Simulation summary

Formula	Space group	System	Method	Remark	Result	measured
W2Mo	Fmmm	+1.5% uniaxial strain along [100]	PBEsol	-	calculated bandgap energy 0.00 eV	-
tetragonal La$_2$BiNiO$_6$	P4/mmm, tetragonal	-	PBEsol	-	net magnetic moment μ 0.04 Bohr magnetons per atom	-
rhombohedral GST124	R$\bar{3}$m, rhombohedral	-	LDA	-	mean atomic volume 29.0 Å³ per atom	-
monoclinic B$_5$AlSb$_6$	Cm, monoclinic	-	SevenNet-0 (machine-learned potential)	-	B$_0$ 98 GPa	-
trigonal Ga$_3$Al$_3$As$_5$Sb	P3m1, trigonal	(10$\bar{1}$0) in-plane biaxial strain of +3%	SevenNet-l3i5 (machine-learned potential)	-	energy relative to the unstrained structure 14.55 meV/atom; average in-plane stress (tensile positive) 3.050 GPa	-
trigonal GaAl$_2$PAs$_2$	P3m1, trigonal	at p = 3 GPa	PBEsol	-	mean atomic volume 21.2 Å³ per atom	-
HfNbSi2C4	P3m1	+1.5% uniaxial strain along [0001]	optB88-vdW	-	N(E) within ~0.4 eV of E$_F$ 0.277 states/eV per atom; energy relative to the unstrained structure 2.342 meV/atom; uniaxial stress (tension positive) 3.841 GPa	-
rhombohedral MoReS$_4$	R3m, rhombohedral	at p = 1.5 GPa	PBE+D3(BJ)	-	mean atomic volume 16.6 Å³ per atom	-
MgCdZn2S4	Amm2	-	SevenNet-l3i5 (machine-learned potential)	without LO-TO splitting	highest optical phonon frequency at Γ 344 1/cm	-
orthorhombic RhPtO$_4$	Cmmm, orthorhombic	-	MACE-MPA-0 (machine-learned potential)	-	formation energy per atom -0.78 eV per atom	-
monoclinic wolframite scandium niobate	-	(001) in-plane biaxial strain of -2%	HSEsol	-	calculated bandgap energy 5.01 eV	unstrained ScNbO4 (monoclinic wolframite-type, P2/c): band gap 4.8 eV (powder, UV-vis diffuse reflectance)
rhombohedral zinc metastannate	R3m, rhombohedral	(0001) in-plane biaxial strain of +2.4%, no out-of-plane cell relaxation	LDA	doubtful: so small a gap may close between the k-points	calculated bandgap energy 0.09 eV	ZnSnO3 (phase not stated): band gap 3.5 eV (1e+20 carriers per cm³)
orthorhombic ordered LaNiGa$_{1.5}$Al$_{0.5}$	Amm2, orthorhombic	-	MACE-MPA-0 (machine-learned potential)	-	mean atomic volume 20.3 Å³ per atom	-
TaNbO5	Pm	-	PBE	-	mean atomic volume 14.1 Å³ per atom	-
antiperovskite Ca$_3$SnO	-	-	PET-MAD-S 1.6 (machine-learned potential)	-	mean atomic volume 22.4 Å³ per atom	volume 22.59 Å³/atom (diffraction)
m-Ni$_4$B$_3$	-	(100) in-plane biaxial strain of -1.5%	PBE	-	mean atomic volume 8.4 Å³ per atom	unstrained Ni4B3 (C2/c): volume 8.52 Å³/atom (diffraction)
TaVN2	P-3m1	-	MACE-MPA-0 (machine-learned potential)	-	min. optical phonon freq. at Γ (imag. as negative) 109.8 1/cm	-
Hf4ZrTa5Si6	P3	-	r²SCAN	-	N(E) within ~0.4 eV of E$_F$ 0.643 states/eV per atom	-
B2 ruthenium aluminide	Pm$\bar{3}$m, cubic	(111) in-plane biaxial strain of -1%	PBEsol	-	N(E) within ~0.2 eV of E$_F$ 0.763 states/eV per atom; average v$_F$ 5.744 10⁵ m/s; energy relative to the unstrained structure 3.707 meV/atom; average in-plane stress (tensile positive) -4.621 GPa	-
cubic ordered Si$_{0.5}$Sn$_{0.5}$	F$\bar{4}$3m, cubic	uniaxially strained by +1% along [111]	PET-OMat-S (machine-learned potential)	-	energy relative to the unstrained structure 0.840 meV/atom; uniaxial stress (tension positive) 0.994 GPa	-
tetragonal ordered AlP$_{0.5}$As$_{0.25}$Sb$_{0.25}$	P$\bar{4}$2m, tetragonal	uniaxially strained by -2.4% along [110]	MACE-MPA-0 (machine-learned potential)	-	min. optical phonon freq. at Γ (imag. as negative) 86.77 1/cm	-
orthorhombic CdHgZnSe$_3$	Imm2, orthorhombic	uniaxially strained by -2.25% along [100]	MACE-MPA-0 (machine-learned potential)	-	energy relative to the unstrained structure 2.012 meV/atom; uniaxial stress (tension positive) -1.019 GPa	-
tetragonal FePd$_3$Cu$_3$Al	P$\bar{4}$m2, tetragonal	(001) in-plane biaxial strain of +2.4%, no out-of-plane cell relaxation	PBEsol	-	net magnetic moment μ 0.46 Bohr magnetons per atom	-
TaNbN2	C2	-	PBE	-	mass per unit volume 11.46 g/cm^3; nearest-neighbor distance averaged over all atoms 2.229 Å; cell parameter a 5.913 Å; lattice parameter b 10.24 Å; c 6.494 Å; β (conventional cell) 117.1 degrees	-